Calculated properties

1. La$_2$RuIn (P4/mmm): PBE ΔE$_f$ -0.3 eV per atom
2. WBeB (P-6m2): r²SCAN ΔE$_f$ -0.3 eV per atom
3. Y2GeO5 (C2/c): r²SCAN ΔE$_f$ -3.2 eV per atom
4. 2H-MoSe$_2$ (P6$_3$/mmc): r2SCAN+D4 ΔE$_f$ -0.7 eV per atom; vs experiment: formation enthalpy = -234.2 kJ/mol (powder, 298.15 K, fluorine-combustion calorimetry)